Benchmark for BaGe4O9 (P321)

Lattice constant a
- calculated, DFT (r2SCAN): 11.65 Å
- lab: 11.61 Å (X-ray powder diffraction)

Lattice constant c
- calculated, DFT (r2SCAN): 4.755 Å
- lab: 4.74 Å (X-ray powder diffraction)